With vdW-DF-cx, we obtain for orthorhombic tridymite (silica) in #20 a computed smallest direct gap of 5.779 eV. As measured, SiO2 (P42/mnm) has an optical gap of 8.75 eV (single crystal, 290 K, optical absorption threshold). Calculations on NiAs-type TiAs in P63/mmc (started as NiAs type) with LDA yield an elastic constant C13 of 123.8 GPa, an elastic constant C33 of 224.3 GPa, an elastic constant C44 of 135.0 GPa, a Poisson's ratio (Hill average) of 0.273, a longitudinal speed of sound in a polycrystal of 6.176 km/s and a transverse speed of sound in a polycrystal of 3.452 km/s. Calculations on TaTiC$_2$ in #166 (with the lattice vectors of TiVC$_2$) with PBEsol yield a density of states within about 0.2 eV of the Fermi level of 0.265 states/eV per atom and a mean Fermi velocity of 7.347 10⁵ m/s. With PET-OMat-S (machine-learned potential), we obtain for NiFe in Cm (+2% biaxial strain in the (001) plane) a volume of 11.4 Å³/atom. In the lab, unstrained NiFe (P4/mmm) shows a volume of 11.49 Å³/atom (diffraction). Calculations on NiRb$_3$O$_3$ in #14 with PBE+U yield a magnetic moment of 0.00 μB/atom. Calculations on TiZrSrBaO$_6$ in #84 with rigid-ion Morse (force field) (remark: doubtful) yield a volume of 13.4 Å³/atom. With SevenNet-l3i5 (machine-learned potential), we obtain for VZrSe$_4$ in #7 (remark: doubtful: it relaxed to a cell whose proportions differ from the given one's by over 8%) a formation energy of -0.82 eV/atom. With rigid-ion Morse (force field), we obtain for MgZn3O4 in Amm2 (+1% uniaxial strain along [100]) a volume of 12.3 Å³/atom. Calculations on Ta10Ge5Si in Fmm2 (+2.4% biaxial strain in the (001) plane, other dimensions held) with PBEsol yield a density of states within about 0.4 eV of the Fermi level of 0.397 states/eV per atom, an energy relative to the unstrained cell of 27.02 meV/atom and a mean in-plane stress, positive in tension of 10.66 GPa. With PBE+D4, we obtain for Au$_7$LiO$_4$ in #12 an electron effective mass of 1.81 m_e. With PBEsol, we obtain for clausthalite (lead selenide) a volume of 28.4 Å³/atom. Experimentally, PbSe (Fm-3m) has a volume of 28.71 Å³/atom (diffraction). With PBEsol, we obtain for FeRbCl3 in P6_3/mmc (+2% biaxial strain in the (0001) plane) a volume of 24.9 Å³/atom. Calculations on ZrMoS$_4$ in #65 (at 2 GPa) with r²SCAN yield a longest distance from Mo to its first shell of neighbours of 2.430 Å and a change in volume of -1.946 %. With PBE, we obtain for Fe8Co7Ni in P4/mmm (-2% biaxial strain in the (001) plane) (remark: doubtful) an energy relative to the unstrained cell of 5.562 meV/atom. With PET-MAD-S 1.6 (machine-learned potential), we obtain for Pb$_5$Ge$_2$Si$_5$ in #25 a formation energy of 0.33 eV/atom. Calculations on aluminum nitride ([0001] axis strained uniaxially by +2%) with PBE+D2 yield an electron effective mass of 0.29 m_e. With rev-vdW-DF2, we obtain for NiPbCl$_4$ in #12 (-3% (100) biaxial strain) a lattice constant a of 11.67 Å, a lattice constant b of 3.624 Å, a lattice constant c of 6.829 Å, a density of 4.819 g/cm³, a mean distance to the nearest neighbour of 2.488 Å and a shortest distance from Ni to its first shell of neighbours of 2.411 Å. Calculations on Ga$_4$InP$_5$ in #160 with PBEsol (remark: doubtful: the result may have an error that comes from the set-up or the analysis) yield an electron effective mass of 0.13 m_e. With PET-MAD-S 1.6 (machine-learned potential), we obtain for marcasite-type OsAs$_2$ a volume of 17.2 Å³/atom. Experiment gives OsAs2 (Pnnm) a volume of 16.82 Å³/atom (diffraction). With r2SCAN+rVV10, we obtain for Pb$_8$S$_2$Se$_3$Te$_3$ in #25 (remark: doubtful) a hole mass (harmonic mean over directions) of 0.408 m_e. With PBE, we obtain for GaScN2 in P3m1 (remark: without LO-TO splitting) a highest zone-center phonon of 601 cm-1. Calculations on Ni$_4$GeSi in #187 (at 2.5 GPa) with AM05 yield a volume of 10.9 Å³/atom. Calculations on perovskite potassium magnesium hydride (-0.75% (001) biaxial strain) with PBE+D3 yield an energy relative to the unstrained cell of 0.344 meV/atom and a mean in-plane stress, positive in tension of -0.589 GPa. Calculations on AlGa$_5$P$_4$As$_2$ in #8 with HSE06@PBE yield a computed smallest direct gap of 2.165 eV. With PBEsol, we obtain for monoclinic silver orthovanadate (-0.75% (001) biaxial strain) (remark: doubtful) a static dielectric constant of 12.0. In the lab, unstrained Ag3VO4 (C2/c) shows a static permittivity of 13 (polycrystal, 92% dense, 298 K, AC impedance spectroscopy). With GFN1-xTB (tight binding), we obtain for WMo$_3$S$_8$ in #44 (+1.5% (010) biaxial strain) (remark: doubtful: it relaxed to a cell whose proportions differ from the given one's by over 8%) an electron effective mass of 0.79 m_e. With PBE+D3(BJ), we obtain for MoW$_2$TiS$_8$ in #156 a computed band gap of 0.00 eV. With PBE, we obtain for K2LiOs2O6 in R-3 (-1.6% uniaxial strain along [0001]) a largest spin moment on one atom of 0.371 μB, an energy relative to the unstrained cell of 1.492 meV/atom and a uniaxial stress, positive in tension of -1.798 GPa. With PBE+U, we obtain for Cr$_2$CaSi$_2$O$_8$ in #165 a volume of 14.1 Å³/atom. With r²SCAN, we obtain for an isolated sheet of MoSSe (+1% in-plane biaxial strain) an electron affinity of 4.36 eV. Calculations on Fe$_3$Co in #123 with PBEsol yield a density of states within about 0.2 eV of the Fermi level of 0.650 states/eV per atom, a mean Fermi velocity of 3.231 10⁵ m/s, a spin polarisation near the Fermi level of -1.15 % and a largest spin moment on one atom of 2.526 μB. With PET-MAD-S 1.6 (machine-learned potential), we obtain for CuLi$_2$As in #225 a volume of 13.3 Å³/atom.